Calculated properties

DFT (PBEsol) gives the magnesium zinc selenide Mg$_4$ZnSe$_5$ (R3m, No. 160) (at 3 gigapascals) (remark: without LO-TO splitting) a top optical phonon of 349 cm-1.

DFT (PBEsol) predicts that MgCd$_3$S$_2$Te$_2$ (Pm, No. 6) has a volume of 29 Å³/atom.

HSE06+D3(BJ) gives Ti2PtS4Se2 (P3m1) a bulk modulus of 52 GPa.

DFT (r2SCAN) predicts that epsilon-Cu$_3$Sn (Pmmn, No. 59) (-2.4% biaxial strain parallel to (010)) has a lattice constant a of 4.178 Å, a lattice constant b of 5.647 Å, a lattice constant c of 4.674 Å, a density of 9.318 g/cm³, a mean distance to the nearest neighbour of 2.594 Å and a shortest distance from Sn to its first shell of neighbours of 2.671 Å. In the lab, Cu3Sn (Pmmn) shows a = 4.32, b = 5.49, c = 4.74 Å (diffraction, on the paper's own axes). In the lab, unstrained Cu3Sn (orthorhombic Cu3Ti type, Pmmn) shows a density of 8.9 g/cm³.

hybrid DFT (HSE06) gives Sr$_2$NiCu intermetallic (R3m, No. 160) a volume of 31 Å³/atom.

B1WC predicts that CdIn$_2$GeO$_6$ (R-3, No. 148) (in the CdIn$_2$SiO$_6$ lattice) has a calculated smallest direct gap of 2.655 eV.

r2SCANh predicts that In$_4$PAsSb$_2$ (Pmm2, No. 25) (at 1.5 gigapascals) has a calculated band gap of 0.6 eV.

rVV10 predicts that the titanium molybdenum tantalum selenide TiMoTaSe$_6$ (P3m1, No. 156) has a lowest optical phonon at the zone centre (negative if imaginary) of 21.10 cm⁻¹.

DFT (PBEsol) gives SrMgIn$_3$ intermetallic (I-4m2, No. 119) an energy of formation of -0.4 eV/atom.

HSE06+D3(BJ) gives 2H-WS$_2$ (P6$_3$/mmc, No. 194) (under uniaxial strain of -1.5% in the [1-100] direction) a calculated smallest direct gap of 2.337 eV. As measured, unstrained WS2 (P63/mmc) has a smallest direct gap of 1.98 eV (300 K, A exciton transition energy, exciton binding not added).

DFT (PBEsol) gives the lithium calcium chloride LiCaCl$_3$ (R3c, No. 161) an energy of formation of -2.2 eV/atom.

r2SCAN+rVV10 predicts that VS2 (R-3m) (on the lattice of NbS2) has a net moment of 0.3 μB/atom.

DFT (LDA) gives RhGa$_2$In intermetallic (I-4m2, No. 119) a calculated band gap of 0.0 eV.

DFT (r2SCAN) predicts that ZrCoNiZn intermetallic (F-43m, No. 216) (under uniaxial strain of +0.5% in the [111] direction) (remark: without LO-TO splitting) has a top optical phonon of 235 cm-1.

r2SCAN+D3(BJ)-ATM gives the rubidium oxide RbO (Cmce, No. 64) a mean electronic relative permittivity of 2.617 and a long-wavelength refractive index (mean over directions) of 1.618.

DFT (LDA) gives La$_2$YSn intermetallic (P4/mmm, No. 123) a density of states within about 0.2 eV of the Fermi level of 1.335 states/eV per atom and a mean Fermi velocity of 2.896 10⁵ m/s.

vdW-DF2 gives β′-MoO$_3$ (strained +2.25% in shear between [010] and [001]) a calculated band gap of 1.7 eV. In the lab, unstrained MoO3 (Pnma) shows a band gap of 2.9 eV (direct).

DFT (r2SCAN) predicts that CaBiS$_2$Br (C2/m, No. 12) (+2% biaxial strain parallel to (010)) has a lattice constant a of 13.70 Å, a lattice constant b of 4.027 Å, a lattice constant c of 10.33 Å, a density of 4.583 g/cm³, a mean distance to the nearest neighbour of 2.718 Å and a shortest distance from Br to its first shell of neighbours of 2.866 Å.

DFT (LDA) gives Pb2GeSi5 (P3m1) a density of states within about 0.2 eV of the Fermi level of 0.171 states/eV per atom.

hybrid DFT (HSE06) predicts that NaIn$_2$SbTe$_2$ (I-4m2, No. 119) has a calculated smallest direct gap of 0.988 eV and a hole mass (harmonic mean over directions) of 0.323 m_e.

DFT (LDA) predicts that the gallium aluminum nitride GaAl$_2$N$_3$ (P-3m1, No. 164) has a calculated band gap of 2.7 eV. Experimentally, GaAl2N3 (alloy, P63mc) has a band gap of 4.87 eV (film, optical transmittance and reflectance).

optPBE-vdW predicts that TaZn$_7$ intermetallic (Fm-3m, No. 225) has a density of states within about 0.2 eV of the Fermi level of 0.320 states/eV per atom.

DFT (LDA) predicts that the tungsten aluminum oxide WAlO$_4$ (P2$_1$/c, No. 14) has a density of states within about 0.4 eV of the Fermi level of 0.462 states/eV per atom.

DFT (r2SCAN) gives the barium palladium hydride BaPdH$_6$ (R-3m, No. 166) a mean electron mass of 0.40 m_e.

BLYP predicts that the yttrium nitride YN$_2$ (C2/c, No. 15) has a density of states within about 0.2 eV of the Fermi level of 0.548 states/eV per atom.

DFT (LDA) gives MoB4 (P63/mmc) a volume of 8 Å³/atom.

DFT (PBEsol) gives LiFeSn2O6 (R3) (remark: not the ground state) a largest spin moment on one atom of 3.883 μB.

DFT (PBEsol) gives KCdSbBr6 (P312) a shear modulus (Hill average) of 4.76 GPa, a Young's modulus (Hill average) of 12.67 GPa, an elastic constant C11 of 27.00 GPa, an elastic constant C12 of 15.19 GPa, an elastic constant C13 of 9.02 GPa and an elastic constant C33 of 10.58 GPa.

optB88-vdW gives TiCu intermetallic (Pmmm, No. 47) (in the TiIr lattice) a net moment of 0.5 μB/atom.

EV93 predicts that the calcium lanthanum titanium oxide CaLa$_2$TiO$_6$ (R3, No. 146) has a calculated band gap of 3.7 eV.

DFT (r2SCAN) predicts that Pb3Hg2Se3Te2 (Cm) has an energy of formation of -0.4 eV/atom.

PET-OMat-S (machine-learned potential) predicts that the osmium arsenide Os$_3$As$_2$ (P-3m1, No. 164) has a lowest optical phonon at the zone centre (negative if imaginary) of 76.28 cm⁻¹.